Crystal	Space group	Functional	Result	measured
Na2MgGeO4	Pc, No. 7	HSE	heat of formation -2.09 eV atom⁻¹	-
layered perovskite samarium dititanate	-	r²SCAN	K0 166 GPa	Sm2Ti2O7 (pyrochlore, Fd-3m): bulk modulus = 185.4 GPa (single crystal, single-crystal high-pressure XRD)
Sc2Ti2O7	C2/m, No. 12	HSE06 (on a learned potential's structures, which DFT didn't relax again where its forces were small, with any size correction from that potential's own relaxations, and in HSE06's lattice)	HSE06-calculated migration energy Em of Cu_i along the easiest route 0.38 eV	-
LaLuSe3	P21/m, No. 11	r²SCAN+rVV10	density 6.82 g/cm3; energy above the convex hull of competing phases 8 meV atom⁻¹; E_coh per atom 5.61 eV atom⁻¹	-